| compound | symmetry | system | functional | remark | result | expt. |
|---|---|---|---|---|---|---|
| Sc6RuBi2 | P-62m | - | HSE12s | - | density of states within about 0.4 eV of the Fermi level 0.751 states/eV per atom | - |
| Cu3Zn | C2/m | neutral Cu vacancy (site 1 of 3), 32-atom cell | r2SCAN meta-GGA | - | mean outward shift of the defect site's first shell of neighbours -0.025 Å; largest shift of a host atom 0.055 Å | - |
| Cr3N2 | R-3c | neutral C at an interstitial site, 40-atom cell | GGA-PBEsol | doubtful: the average over energy may be far from the value at the Fermi level itself, and can even change the other way | density of states within about 0.4 eV of the Fermi level 0.951 states/eV per atom | - |
| Zr3RhPd2Al3(10-10) | P-62m | 18.5 Å film | HSE06 hybrid DFT | - | density of states within about 0.2 eV of the Fermi level 0.488 states/eV per atom | - |
| Ta2NbWS8 | P3m1 | neutral S vacancy (site 8 of 8), 48-atom cell | DFT-LDA | doubtful: the cells may differ in a second way, such as a distortion that only some of them made, so their differences needn't come from the stated change | density of states within about 0.4 eV of the Fermi level 0.542 states/eV per atom | - |
| vanadium oxydibromide (VOBr2) | Immm | - | HISS | - | computed band gap 1.57 eV | - |
| AlB2-type zirconium diboride | - | Na at the Zr position, 25% Na | TPSS | - | density of states within about 0.4 eV of the Fermi level 0.242 states/eV per atom | - |
| CaHOF(010) | Pmn21 | 11.1 Å film | HSE06 hybrid DFT | - | electron affinity 1.27 eV | - |
| cadmium tin arsenide (CdSnAs2) | P-4m2 | neutral As vacancy, 32-atom cell, from the pure elements | r2SCAN meta-GGA | doubtful | defect formation energy 1.49 eV | - |
| Pb7S5Se2 | I4/mmm | neutral S-on-Se antisite, 28-atom cell, from the pure elements | HSE06 hybrid DFT | doubtful: it includes the strain energy of another functional's geometry | defect formation energy 0.06 eV | - |
| LuBiO3 | Cc | Ge substituting for Bi (3-fold site), 1 in 8 | r2SCAN meta-GGA | doubtful: it includes the strain energy of another functional's geometry | substitution energy 0.85 eV | - |
| Al4NP2As | Cm | neutral N-on-As antisite, 32-atom cell, from the pure elements | GGA-PBEsol | - | defect formation energy -0.37 eV | - |
| Pd6Ge2As(10-10) | P-62m | 11.9 Å film | r²SCAN+rVV10 | - | work function 4.76 eV | - |
| strontium hafnate (SrHfO3) | P4/mbm | - | TASK | - | onset of strong absorption (10 per μm) 6.087 eV; reflectance at 589 nm 9.526 %; refractive index at 589 nm 1.893; extinction coefficient at 589 nm 0.000; refractive index at 193 nm 2.424; extinction coefficient at 193 nm 0.330 | - |
| HfZrGe2(010) | Pmc21 | 10.7 Å film | PET-OMat-S (machine-learned potential) | - | surface energy 1.88 J/m2 | - |
| FeCo2NiB4 | Pm | Al at the Fe position, 1 in 4 | BEEF-vdW | doubtful: it includes the strain energy of another functional's geometry | substitution energy 1.10 eV | - |
| BaSrPtZn(11-20) | R3m | 8.9 Å film | GGA-PBEsol | - | density of states within about 0.2 eV of the Fermi level 0.545 states/eV per atom | - |
| Sr6Sb3O2 | - | thin (101)-oriented layer, about 15 Å thick (on the ordered crystal's own axes), with N for the outermost O | HSEsol | - | density of states within about 0.2 eV of the Fermi level 0.648 states/eV per atom | - |
| NaNb3O8 | Ibam | Ti substituting for Nb (8-fold site), 1 in 6 | GGA-PBEsol | - | substitution energy 1.79 eV | - |
| full-Heusler Co2MnGa | - | Sb at the Ga position, 1 in 8 | GGA-PBEsol | - | density of states within about 0.4 eV of the Fermi level 0.615 states/eV per atom; spin polarisation near the Fermi level 59.52 %; net spin moment of the cell 34.4 μB; largest spin moment on one atom 2.757 μB | - |
| Ge3Si | Pmc21 | neutral Si-on-Ge antisite (site 3 of 3), 32-atom cell | HSE06 hybrid DFT | - | computed widest gap near the Fermi level 0.754 eV; computed gap between filled and empty levels 0.754 eV | - |
| BaCa2Mg | C2/m | La at the Ba position, 1 in 8 | r²SCAN+SOC | - | density of states within about 0.4 eV of the Fermi level 1.042 states/eV per atom | - |
| VPt2S3Se3 | Cm | 2D form, 2 layers | r²SCAN+D3(BJ) | - | cleavage energy 0.46 J/m2 | - |
| Ba3AlSb2O9 | P-3m1 | - | HSE06 hybrid DFT | - | density of states within about 0.4 eV of the Fermi level 0.054 states/eV per atom | - |
| Mo4Te5S3 | Cm | - | rev-vdW-DF2 | - | energy of formation -0.52 eV/atom | - |
| TiCrC2 | P63/mmc | N at the C position, 1 in 16 | HSE06 hybrid DFT | - | density of states within about 0.4 eV of the Fermi level 0.136 states/eV per atom | - |
| vanadium dioxide (VO2) | P-1 | - | HSE06 hybrid DFT | doubtful | computed band gap 1.74 eV | band gap 0.6 eV (infrared micro-reflectance and micro-ellipsometry) |
| Hf6TiC7 | R-3m | neutral H at an interstitial site, 42-atom cell, from the pure elements | GGA-PBEsol | doubtful: it relaxed to a cell whose proportions differ from the given one's by over 8% | defect formation energy 0.38 eV | - |
| HfWO5 | Pm | neutral W vacancy (site 2 of 2), 28-atom cell, from the pure elements | r2SCAN meta-GGA | - | defect formation energy 16.00 eV | - |
| MgInBi | F-43m | neutral Mg interstitial, 24-atom cell | DFT-LDA | - | computed gap between filled and empty levels 0.000 eV | - |
| MoNiAu2 | P4mm | Ag at the Au position (next to 8 Au and 4 Mo), 1 in 16 | r2SCAN meta-GGA | doubtful: the cells may differ in a second way, such as a distortion that only some of them made, so their differences needn't come from the stated change | density of states within about 0.4 eV of the Fermi level 0.617 states/eV per atom | - |
| HfZrS2Te2 | - | Nb at the Hf position in a sheet, 1 in 6 | GGA-PBEsol | - | substitution energy 1.43 eV | - |